Simulation summary

We ran PBE on the Ag-Au-Sn compound Ag₅AuSn₂ (space group Pm) (on the lattice of Ag5CuSn2) and found that its density of states within about 0.2 eV of the Fermi level is 0.257 states/eV per atom.

When Sr₂NbRuO₆ (strontium niobium ruthenium oxide) (space group I4/m) is calculated with r2SCAN+rVV10 (remark: doubtful: it includes the strain energy of another functional's geometry), the energy of formation is -2.7 eV per atom.

We ran PBE0@PBE on GeSn₂N₄ (space group P2₁/m) (at 5 GPa) and found that its calculated band gap is 2.8 eV.

We ran SevenNet-l3i5 (machine-learned potential) on Sr₃SnTi₂O₉ (strontium tin titanium oxide) (space group P4/mmm) and found that its volume is 13 Å³ per atom.

We ran PBE on wurtzite AlSb (+2.4% biaxial strain in the (11-20) plane) and found that its strain normal to the (11-20) plane is -1.288 %.

We ran CHGNet 0.3.0 (machine-learned potential) on L12 NbCo₃ (space group Pm3̄m) and found that its bulk modulus is 211 GPa.

When In2CuSn (space group P3m1) is calculated with PBE, the energy of formation is 0.1 eV per atom.

We ran GFN1-xTB (tight binding) on rutile TiO₂ (space group P4₂/mnm) (-2.4% uniaxial strain along [001], other dimensions held) and found that its mean electron mass is 1.09 electron masses. Experimentally, unstrained TiO2 (anatase, I41/amd) has an electron mass of 1 m_e (single crystal).

When HfTi₃O₈ (hafnium titanium oxide) (space group P2) (+2% uniaxial strain along [001]) is calculated with GFN1-xTB (tight binding), the volume is 10 Å³ per atom.

When Sn₃GeO₈ (space group Cmmm) is calculated with revPBE, the mean electron mass is 0.17 electron masses.

When CoPtGeSi (space group Pm) is calculated with PBE, the lattice constant a is 5.368 Å, the lattice constant b is 3.530 Å, the lattice constant c is 6.060 Å, the density is 10.26 g/cm³, the mean distance to the nearest neighbour is 2.383 Å and the β of the conventional cell is 90.64 °.

We ran r2SCAN on TaW4Mo3 (space group Cmmm) and found that its longest distance from Mo to its first shell of neighbours is 2.794 Å.

We ran PET-OMat-S (machine-learned potential) on Ta₂Nb₂ZrWN₆ (space group P6̄) (remark: without LO-TO splitting) and found that its top optical phonon is 650 cm⁻¹.

We ran HSE06@PBE on a freestanding sheet of BiSbTe₃ and found that its electron affinity is 4.1 eV.

We ran PBEsol on Pb₇S₅Te₂ (space group C2/m) and found that its lattice constant a is 14.21 Å, its lattice constant b is 4.288 Å, its lattice constant c is 12.83 Å, its density is 7.969 g/cm³, its mean distance to the nearest neighbour is 2.966 Å and its β of the conventional cell is 95.93 °.

When a freestanding sheet of MoSe₂ (molybdenum selenide) is calculated with HSE06@PBE, the ionization potential is 5.4 eV.

When Zr₂N₂O (space group P2₁/m) (-1.5% biaxial strain in the (001) plane) is calculated with PBE0@PBE, the calculated smallest direct gap is 3.382 eV.

We ran MACE-MPA-0 (machine-learned potential) on Nb₈AsP₇ (space group C2) (+0.5% uniaxial strain along [100]) and found that its volume is 16 Å³ per atom.

When Mo₂S₃Se (space group Imm2) (+3% biaxial strain in the (001) plane) is calculated with PBE+D3(BJ), the lattice constant a is 3.275 Å, the lattice constant b is 25.27 Å, the lattice constant c is 5.457 Å, the density is 5.397 g/cm³, the mean distance to the nearest neighbour is 2.415 Å and the shortest distance from S to its first shell of neighbours is 2.383 Å.

When the Au-Ni-Ag-Sn compound Au₄NiAgSn₆ (space group P3m1) is calculated with PET-OMat-S (machine-learned potential), the bulk modulus is 70 GPa.

When ScAl3O6 (space group R3) (-1.5% biaxial strain in the (0001) plane) is calculated with rigid-ion Morse (force field), the volume is 9 Å³ per atom.

We ran PET-OMat-S (machine-learned potential) on the Pd-Co-Ni compound PdCoNi₂ (space group P6̄m2) (remark: without LO-TO splitting) and found that its top optical phonon is 295 cm⁻¹.

When SiSn (space group P6₃mc) is calculated with PBE, the volume is 28 Å³ per atom.

When L10 TiGa (space group P4/mmm) (at 3 GPa) is calculated with CHGNet 0.3.0 (machine-learned potential), the volume is 15 Å³ per atom.

We ran PBE+D3 on a freestanding sheet of Bi₂Te₂Se and found that its ionization potential is 5.5 eV.

When K₂CdF₂Cl₂ (space group P4/mmm) is calculated with PBE0, the calculated band gap is 5.6 eV.

We ran PW91 on the Ag-In compound AgIn₄ (space group I4/mmm) and found that its density of states within about 0.2 eV of the Fermi level is 0.397 states/eV per atom.

When CuAu-ordered Ga₂PAs is calculated with RPBE (remark: without LO-TO splitting), the top optical phonon is 330 cm⁻¹.

We ran PBE on BaPSe₃ (space group P2₁/c) and found that its volume is 30 Å³ per atom. In experiments on BaPSe3 (P21/c), the volume is 28.68 Å³/atom (diffraction).

We ran RPBE on Ti5CN4 (space group R-3m) and found that its energy of formation is -1.6 eV per atom.

When LuNi₂Si₂ (lutetium nickel silicide) (space group I4/mmm) (on the lattice of ScNi2Si2) is calculated with PBEsol, the resistivity times mean free path, ρλ (along c) is 6.590 10⁻¹⁶ Ω m².

When SrAl₂HfO₆ (strontium aluminum hafnium oxide) (space group Imm2) (-1.5% uniaxial strain along [100]) is calculated with PBE, the volume is 11 Å³ per atom.